DFT results

| Formula | Symmetry | Case | Theory | Remark | Result | experiment |
|---|---|---|---|---|---|---|
| Hf2S | P63/mmc | +2.4% biaxial strain in the (10-10) plane | HSE12s+SOC | - | V/N 20.0 A^3/atom | - |
| rhombohedral Ga₅Al₂NAs₆ | R3m | - | PET-OMAD-S+D3(BJ) (machine-learned potential) | - | lowest q = 0 optical phonon frequency ν_opt (minus sign if imaginary) 30.92 1/cm | - |
| MnP | Cmcm | - | PET-OMat-S (machine-learned potential) | - | V/N 11.5 A^3/atom | MnP (Pnma): volume = 12.34 Å³/atom (diffraction) |
| hexagonal AgGeSb | P6₃mc | - | r2SCAN+SOC | doubtful | density of states N(E) averaged over approximately E_F ± 0.2 eV 0.408 states/eV per atom | - |